First-principles data

| formula | space group | system | functional | remark | result | measured |
|---|---|---|---|---|---|---|
| tin lead silicide (Sn₂PbSi) | Pmm2 | In_Pb, In doping level: 25% | PBEsol | - | lattice parameter along the a axis 4.303 Å; b lattice parameter 4.490 Å; lattice parameter c 6.501 Å; ⟨d⟩ from the doped site to its 4 NNs 2.699 Å; volume change per atom -1.728 % | - |
| LaIrNiAs2 | P4/nmm | - | MACE-MPA-0 (machine-learned potential) | - | volume 18.4 Å3/atom | - |
| boron nitride | P-6m2 | ultrathin sheet, 1L | GLLB-SC | - | calculated direct band gap 7.928 eV | BN (hexagonal (layered), P63/mmc): smallest direct gap = 6.42 eV (film, 300 K, photocurrent excitation spectroscopy) |
| magnesium zinc oxide (MgZn₂O₃) | P6₃mc | Mn_Zn (site 2 of 2), sublattice concentration 1/12 | WC | doubtful: it includes the strain energy of another functional's geometry | energy of substitution 0.37 eV | - |